Computed values

VHfS3Te (space group P3m1, no. 156), +1.5% biaxial strain in the (0001) plane by HSE (remark: doubtful: the k-mesh, or the interpolation on it, may be too coarse) -> magnetic moment per atom 0.24 μ_B/atom
IrCo5Ni4 intermetallic (space group P3m1, no. 156) by MACE-MPA-0 (machine-learned potential) -> frequency of the lowest Γ-point optical mode (negative values denote imaginary frequencies) 39.68 cm⁻¹
silver zinc gallium sulfide Ag2ZnGa2S5 (space group Cm, no. 8), -1% biaxial strain in the (001) plane by r²SCAN -> direction-averaged hole mass mh (harmonic mean) 0.812 m0, E(ε) − E(0) 1.199 meV per atom, average in-plane normal stress (+ tensile, − compressive) -0.889 GPa
Fe2Pd3Ni3 intermetallic (space group Pmmm, no. 47), -3% biaxial strain in the (001) plane by vdW-DF -> electronic DOS in a window of about ±0.2 eV centered on the Fermi energy 0.795 states/eV per atom, spin polarisation of the electronic states near the Fermi level -61.88 %, highest spin magnetic moment among all atomic sites 3.090 μ_B
C6H8N10O10 (space group P-1), +1.6% biaxial strain in the (010) plane by HSE06+D3 -> calculated Eg^dir 3.634 eV, E(ε) − E(0) 0.111 meV per atom, average in-plane normal stress (+ tensile, − compressive) 0.585 GPa
lanthanum yttrium oxide La7YO12 (space group Pm, no. 6) by GGA-PBEsol -> calculated Eg^dir 2.604 eV
FePt3Ni12 intermetallic (space group P4/mmm, no. 123), at 8 GPa by GGA-PBEsol -> volume 11.0 Å^3/atom
Ti3IrPdIn3 intermetallic (space group P-6, no. 174) by GGA-PBEsol -> electronic DOS in a window of about ±0.2 eV centered on the Fermi energy 0.777 states/eV per atom
Ru4CoIr7 (space group C2), -2.4% uniaxial strain along [010] by HSE -> electronic DOS in a window of about ±0.4 eV centered on the Fermi energy 0.684 states/eV per atom, E(ε) − E(0) 17.12 meV per atom, applied uniaxial stress (σ > 0 for tension) -17.57 GPa
cubic perovskite NiTlF3 by GGA-PBEsol -> volume 13.3 Å^3/atom
TaNb3AsP3 (space group Cm), at 15 GPa by LDA -> electronic DOS in a window of about ±0.2 eV centered on the Fermi energy 0.133 states/eV per atom
ordered In0.25Al0.75P (space group Amm2, no. 38) by GGA-PBEsol -> volume 21.6 Å^3/atom
magnesium mercury zinc sulfide Mg2Hg3ZnS6 (space group P3m1, no. 156), at 0.5 GPa by GGA-PBEsol -> volume 23.2 Å^3/atom
uranium palladium arsenide UPdAs2 (space group P4/nmm, no. 129) by r²SCAN -> electronic DOS in a window of about ±0.2 eV centered on the Fermi energy 0.862 states/eV per atom, spin polarisation of the electronic states near the Fermi level 41.60 %, highest spin magnetic moment among all atomic sites 1.918 μ_B [experiment: ordered moment 1.69 μB (for U, at 8.7 K, by neutron diffraction)]
Co2AgSn4 (space group R-3m) by PET-OMat-S (machine-learned potential) (remark: without LO-TO splitting) -> maximum zone-center phonon frequency (no LO-TO splitting) 196 cm⁻¹
calcium niobium oxide CaNbO2 (space group R-3m, no. 166) by GGA-PBEsol (remark: doubtful) -> calculated energy gap 0.00 eV
iron zinc silicide Fe5Zn4Si (space group P4/mmm, no. 123) by PET-OMat-S (machine-learned potential) -> volume 12.3 Å^3/atom
Fe4IrAl5 intermetallic (space group P4/mmm, no. 123) by PET-OMat-S (machine-learned potential) -> frequency of the lowest Γ-point optical mode (negative values denote imaginary frequencies) 84.16 cm⁻¹
hcp Cd (space group P63/mmc), at 4.5 GPa by r²SCAN -> frequency of the lowest Γ-point optical mode (negative values denote imaginary frequencies) 50.30 cm⁻¹
rubidium barium phosphide RbBaP (space group F-43m, no. 216) by GGA-PBEsol -> extinction coefficient κ (λ = 193 nm) 1.821
NaBiS2 (sodium bismuth sulfide) (space group Pm, no. 6) by mBEEF (remark: doubtful: it includes the strain energy of another functional's geometry) -> E − E(R3m order, 40% unlike pairs) 45.66 meV per atom
barium nickel arsenide Ba2NiAs2 (space group I4/mmm, no. 139) by optB88-vdW -> electronic DOS in a window of about ±0.2 eV centered on the Fermi energy 0.819 states/eV per atom, spin polarisation of the electronic states near the Fermi level -23.09 %, highest spin magnetic moment among all atomic sites 0.632 μ_B
Sr2Ge3O8 (space group C2/m) by HSE -> volume 12.6 Å^3/atom
Hf3RhCo4Ir4 intermetallic (space group P2/m, no. 10) by PET-OMat-S (machine-learned potential) -> ΔEf -0.54 eV/atom
MnPdNiGa intermetallic (space group I-4m2, no. 119) by TASK -> electronic DOS in a window of about ±0.2 eV centered on the Fermi energy 0.340 states/eV per atom, Fermi-surface average of vF 6.471 10⁵ m/s, spin polarisation of the electronic states near the Fermi level -5.69 %, highest spin magnetic moment among all atomic sites 4.025 μ_B
Te (tellurium) (space group P2_12_12_1, no. 19) by r2SCAN+D3(BJ) (remark: doubtful) -> structural energy difference relative to the P41 form -2.66 meV per atom
Ne (neon) (space group Fm-3m, no. 225) by mTASK -> calculated Eg^dir 19.08 eV [experiment: Ne (Fm-3m): band gap 21.58 eV (at an unstated temperature, by optical transmission, on a film)]
Ru3PtAl4 intermetallic (space group R-3m, no. 166) by PET-OMat-S (machine-learned potential) -> elastic constant C44 110.0 GPa, VRH Poisson's ratio 0.260, longitudinal sound speed in the polycrystalline material 6.130 km s⁻¹, polycrystalline transverse sound velocity 3.490 km s⁻¹, θD from elastic constants 483.1 K
NiSr2O2Br2 (space group I4/mmm, no. 139), no spin by OFR2 -> electronic DOS in a window of about ±0.4 eV centered on the Fermi energy 0.552 states/eV per atom
hafnium vanadium tungsten oxide HfVW2O10 (space group Cm, no. 8) by TM -> calculated energy gap 0.00 eV
H-phase AlTi2N, -1.6% uniaxial strain along [0001] by r²SCAN -> electronic DOS in a window of about ±0.2 eV centered on the Fermi energy 0.441 states/eV per atom, E(ε) − E(0) 2.882 meV per atom, applied uniaxial stress (σ > 0 for tension) -4.454 GPa
beryllium mercury lead selenide BeHgPbSe4 (space group C2, no. 5) by MACE-MPA-0 (machine-learned potential) -> volume 27.8 Å^3/atom